Computed values

At the DFT (LDA) level, cubic Ti3InB (Pm-3m) shows an electronic density of states near the Fermi level (within about 0.2 eV) of 0.712 states/eV per atom.
According to HSE12, cubic Pb2MnTeO6 (Fm-3m) (remark: not the ground state) has a net spin moment of 0.50 μB/atom.
At the PET-OMat-S (machine-learned potential) level, tetragonal SrRuRhSi2 (I-4m2) shows a lowest zone-center optical phonon frequency (negative if imaginary) of 127.4 cm-1.
At the DFT (LDA) level, cubic Sc2RuAl (Fm-3m) shows a formation enthalpy of -0.53 eV/atom.
According to TASK, trigonal AgTlGeCl6 (P312) has a computed E_g of 2.03 eV.
At the DFT (r2SCAN) level, monoclinic Mg2HgZnTeS3 (Cm) shows a ρ_calc of 4.496 g cm⁻³, a mean NN distance of 2.439 Å, a unit-cell edge length a of 8.341 Å, a b-axis lattice constant of 8.321 Å, a cell length c of 7.035 Å and a lattice parameter β (conventional cell) of 125.5 deg.
At the AM05 level, Sr2Ag3 (Immm) (on the lattice of Sr2Pd3) shows an electronic density of states near the Fermi level (within about 0.2 eV) of 0.502 states/eV per atom.
According to PET-OMat-S+D3(BJ) (machine-learned potential), monoclinic HfCl2IBr (Pc) has a shear modulus (VRH average) of 5.69 GPa, a VRH Young's modulus of 14.45 GPa, an ω_max(Γ) of the simulation cell of 290.8 cm-1, an energy of mixing ΔE_mix (reference states: HfCl2Br2 and HfCl2I2, both in space group P2/c) of 3.159 meV/atom and a Hill-averaged Poisson ratio of 0.269.
At the DFT (PBEsol) level, KLuSe2 (P-3m1) (remark: without LO-TO splitting) shows a highest optical phonon frequency at Γ of 182 cm-1.
According to hybrid DFT (HSE06), hexagonal CsNaS (P-6m2) has a formation enthalpy of -1.06 eV/atom.
According to vdW-DF2, wurtzite SiC (-1.5% strain applied along the [0001] axis) has a mean atomic volume of 11.0 Å³ per atom. Experimentally, unstrained SiC (P63mc) has a volume of 10.34 Å³/atom (diffraction).
At the DFT (PBEsol) level, tetragonal BaCaH2N2 (I4_1md) (remark: doubtful: the cell and its end members may not have kept one structure) shows an energy of mixing ΔE_mix (reference states: BaHN and CaHN, both in space group I4mm) of 58.53 meV/atom.
According to DFT (PBEsol), orthorhombic Hf3CN2 (Immm) has an electronic density of states near the Fermi level (within about 0.2 eV) of 0.257 states/eV per atom, a shear modulus (VRH average) of 187.3 GPa, a VRH Young's modulus of 457.0 GPa, a Hill-averaged Poisson ratio of 0.220, a v_L (polycrystal) of 6.188 km s⁻¹ and a shear sound speed (polycrystalline) of 3.709 km s⁻¹.
According to DFT (LDA), orthorhombic SO2 (Ama2) has a computed E_g of 4.19 eV.
According to r²SCAN+D3(BJ)-ATM, tetragonal Al2Se5 (I4/m) (ε_biax = +0.5% in the (001) plane) has a mean atomic volume of 24.6 Å³ per atom.
According to GFN1-xTB (tight binding), rhombohedral SiGe (R3) has an electronic density of states near the Fermi level (within about 0.2 eV) of 0.103 states/eV per atom.
According to DFT (PBEsol), Mg3PtPd2 (P4/mmm) (remark: without LO-TO splitting) has a highest optical phonon frequency at Γ of 313 cm-1.
According to HSE06+D3, trigonal HfSnSSe3 (P3m1) (under 1 GPa pressure) has a computed minimum direct band gap of 2.071 eV.
At the vdW-DF-cx level, monoclinic CsAuSe3 (C2/c) ([001], [010] shear strain component = +2.4%) shows a computed minimum direct band gap of 1.061 eV.
At the HSE03 level, orthorhombic ScTi2Nb3Mo3Ga3 (Cmm2) shows an electronic density of states near the Fermi level (within about 0.4 eV) of 0.438 states/eV per atom and an energy of mixing ΔE_mix (reference states: TiNbMoGa and ScNbMoGa, both in space group P4mm) of 8.636 meV/atom.
At the DFT (PBEsol) level, orthorhombic NbWIr2 (Pmmm) shows an electronic density of states near the Fermi level (within about 0.2 eV) of 0.685 states/eV per atom, a Fermi velocity averaged over the Fermi surface of 5.905 10⁵ m/s, a shear modulus (VRH average) of 158.9 GPa, a VRH Young's modulus of 409.1 GPa, a ħω_p (directional average) of 7.702 eV and an orientation-averaged ρλ product of 6.251 10⁻¹⁶ Ω m².
At the hybrid DFT (HSE06) level, MgSc2Pd3 (P4/mmm) (at 10 GPa) shows a computed E_g of 0.00 eV.
At the DFT (r2SCAN) level, VPd5 (Cmmm) shows a ρ_calc of 11.01 g cm⁻³, a mean NN distance of 2.708 Å, a unit-cell edge length a of 3.880 Å, a b-axis lattice constant of 11.64 Å, a cell length c of 3.893 Å and a ⟨d_NN⟩ (Pd site, 12-fold coordination) of 2.752 Å.
According to DFT (r2SCAN), monoclinic Li2YBiTe4 (P2/m) has a mean atomic volume of 29.5 Å³ per atom.